Computed values

## blue gold (AuIn2), at 4 GPa
WC results
density of states within about 0.2 eV of the Fermi level: 0.333 states/eV per atom
mean Fermi velocity: 11.87 10⁵ m/s

## L12 Al3Sc (Pm-3m)
PW91 results
density of states within about 0.2 eV of the Fermi level: 0.329 states/eV per atom
shear modulus (Hill average): 65.94 GPa
Young's modulus (Hill average): 157.2 GPa
elastic constant C11: 172.6 GPa
elastic constant C12: 41.42 GPa
elastic constant C44: 66.16 GPa
lab value: shear modulus = 68.4 GPa (polycrystal, ultrasonic pulse echo), Young's modulus = 166 GPa (L1_2, 298 K)

## VPd2 intermetallic (Immm)
LDA results
density of states within about 0.2 eV of the Fermi level: 0.800 states/eV per atom
mean Fermi velocity: 4.142 10⁵ m/s

## HfTiN2 (P-6m2), on the lattice of HfZrN2
LDA results
density of states within about 0.2 eV of the Fermi level: 0.311 states/eV per atom